{"formula": "AlCu₂Hf", "sg": "No. 194", "case": "Sn incorporated on the Al sublattice (Sn_Al), site fraction 1/8", "xc": "DFT-PBEsol", "ΔE_sub [eV]": 0.32}
{"formula": "ordered GeS₀.₅Se₀.₅", "sg": "No. 8", "xc": "DFT-HSE06", "calculated largest energy gap near the Fermi level [eV]": 0.452, "calculated electronic gap between occupied and empty levels [eV]": 0.452, "experiment": "GeS0.5Se0.5 (alloy, Pnma): band gap 1.28 eV (optical absorption)"}
{"formula": "Pb₂SrF₆", "sg": "No. 71", "case": "(001) surface, thickness t = 12.4 Å", "xc": "DFT-PBEsol", "VBM depth below vacuum [eV]": 6.23}
{"formula": "Zn₄Cu₂La", "sg": "No. 139", "case": "(101) surface, thickness t = 12.1 Å", "xc": "DFT-PBEsol", "surface formation energy [J/m^2]": 1.49}
{"formula": "Rh₄NiFeS₈", "sg": "No. 216", "xc": "PBEsol+DMFT", "largest paramagnetic-state d-shell local moment at long times [Bohr magnetons]": 1.337, "maximum equal-time d-shell moment [Bohr magnetons]": 2.177, "mass enhancement m*/m": 1.706}
{"formula": "GaPtV", "sg": "No. 107", "case": "neutral Ga vacancy defect (Va_Ga), 27-atom host supercell", "xc": "DFT-r2SCAN", "average outward relaxation of the first-neighbor shell around the defect [angstrom]": -0.035, "maximum host-atom displacement [angstrom]": 0.122}
{"formula": "PtHfGe", "sg": "No. 62", "case": "neutral native Ge interstitial (Geᵢ), 24-atom host supercell", "xc": "DFT-PBEsol", "calculated electronic gap between occupied and empty levels [eV]": 0.000}
{"formula": "CuAgSr", "sg": "No. 187", "case": "(112̄0) surface, thickness t = 11.2 Å", "xc": "DFT (LDA)", "density of states within about 0.2 eV of the Fermi energy [states/eV per atom]": 0.392}
{"formula": "CaScTaIr2", "sg": "I-4m2", "case": "(100) surface, 6.5 Å film", "xc": "DFT-HSE06", "remark": "doubtful: it includes the strain energy of another functional's geometry", "surface formation energy [J/m^2]": 1.67}
{"formula": "Au2In2SnBi", "sg": "Cm", "xc": "HSEsol", "calculated electronic band gap [eV]": 0.00}
{"formula": "Co₃FeSi₄", "sg": "No. 146", "case": "neutral Fe vacancy defect (Vac_Fe), 32-atom host supercell", "xc": "DFT-r2SCAN", "density of states within about 0.4 eV of the Fermi energy [states/eV per atom]": 0.341, "degree of spin polarisation around E_F [%]": -9.53, "maximum site-projected spin moment [Bohr magnetons]": 0.792}
{"formula": "In₄Au₄Ag₅Ni₃", "sg": "No. 215", "xc": "DFT (LDA)", "density of states within about 0.4 eV of the Fermi energy [states/eV per atom]": 0.418}